Calculated properties

Experiment gives F6K2Zr (Cmcm) a volume of 14.46 Å³/atom (diffraction).
Task: estimate the hybrid DFT (HSE06) result for F₆K₂Zr in I4/mmm, #139.
Answer: atomic volume 24.0 Å^3/atom

Q: What does DFT (r2SCAN) give for BrRb₃S in R3c, #161?
A: The atomic volume is 46.1 Å^3/atom.

Q: What does r²SCAN+rVV10 give for Ba₂Cl₆Mg in Fm3̄m, #225?
A: The magnetic moment per atom is 0.00 Bohr magnetons per atom.

Q: What does DFT (r2SCAN) give for AlBaLaO₄ in I4mm, #107?
A: The density is 6.42 g/cm3, the energy above the convex hull of competing phases is 79 meV atom⁻¹ and the cohesive energy per atom is 6.32 eV per atom.

Q: What does r²SCAN+rVV10 give for EuO₄S in P4/n, #85?
A: The magnetic moment per atom is 1.17 Bohr magnetons per atom.

Task: estimate the DD-RSH-CAM with spin-orbit coupling result for cubic BaF2 in Fm-3m.
Answer: calculated Eg^dir − Eg (DD-RSH-CAM) 0.10 eV

Task: estimate the DFT (r2SCAN) result for EuHf₂LaN₄ in R3̄m, #166.
Answer: magnetic moment per atom 0.00 Bohr magnetons per atom

Task: estimate the DFT (r2SCAN) result for Cu₂Rb₂S₄Zr in P4₂/mcm, #132.
Answer: calculated band gap Eg 2.41 eV

Task: estimate the DFT (r2SCAN) result for BaC₂Ni in I4̄m2, #119.
Answer: K0 62 GPa

Task: estimate the DFT (r2SCAN) result for Heusler Co₂SiV.
Answer: FM stabilisation energy against the most favourable competing order 98.7 meV per magnetic atom

Q: What does the RPA on formation and cohesion (on PBEsol's orbitals) give for Heusler LiNi₂Sn (remark: from white Sn)?
A: The formation energy from exact exchange plus RPA correlation (EXX+RPA) is -0.30 eV per atom.

In experiments on O7Si2Y2 (C2/m), the shear modulus is 65 GPa and the Young's modulus is 188 GPa (beta (type C), ceramic, 300 K, nanoindentation).
Q: What does DFT (r2SCAN) give for thortveitite-type O₇Si₂Y₂?
A: The shear modulus μ is 62 GPa and the Young's modulus E is 164 GPa.

Task: estimate the hybrid DFT (HSE06) result for Li₆O₇Zr₂ in C2/c, #15.
Answer: calculated band gap Eg 5.70 eV

Q: What does r²SCAN+U give for MoClF2 in Cc?
A: The formation energy per atom is -2.23 eV per atom.

Q: What does DFT (r2SCAN) give for P₂Ru₃Zn in P4̄m2, #115?
A: The atomic volume is 14.2 Å^3/atom.

Task: estimate the G0W0 from r²SCAN result for CNNaO in Pmn2₁, #31 (start: r²SCAN).
Answer: lowest direct QP gap from one-shot GW starting from r2SCAN 8.69 eV and offset of the smallest direct gap above the band gap in G0W0 starting from r2SCAN 0.15 eV

Q: What does hybrid DFT (HSE06) give for FeK₂S₄V in P4₂22, #93?
A: The calculated band gap Eg is 1.84 eV.

Q: What does DFT (r2SCAN) give for AgCr₂ITe₃ in R3̄m, #166?
A: The maximum atomic magnetic moment μ_max is 3.24 μ_B, the saturation magnetization is 0.36 T, the absolute spin polarisation at the Fermi level is 82 % and the FM stabilisation energy against the most favourable competing order is 28 meV per magnetic atom.

Q: What does r²SCAN+D4 give for BFO in Pnma, #62?
A: The density is 2.39 g/cm3 and the energy above the convex hull of competing phases is 12 meV atom⁻¹.

Q: What does r²SCAN+rVV10 give for Mg2Si in Fm-3m?
A: The magnetic moment per atom is 0.00 Bohr magnetons per atom.

Q: What does G0W0 from r²SCAN give for AsCdInS in R3m, #160?
A: The calculated difference between the direct and fundamental G0W0 band gaps without excitonic effects is 0.00 eV.

Q: What does r²SCAN+U give for MnO₄Sb in I4₁md, #109?
A: The density is 6.08 g/cm3, the energy above the convex hull of competing phases is 13 meV atom⁻¹ and the N(EF) is 0.02 per eV per atom.

Measurements on MoTe2 (P21/m) find a formation enthalpy of -0.2902 eV/atom (powder, 298.15 K, quoted from O'Hare and Hope).
Task: estimate the r²SCAN+rVV10 result for 2H-MoTe2 in P63/mmc.
Answer: formation energy per atom -0.31 eV per atom

Task: estimate the DFT (r2SCAN) result for Pt₂Y₃ in P4/mbm, #127.
Answer: formation energy per atom -1.11 eV per atom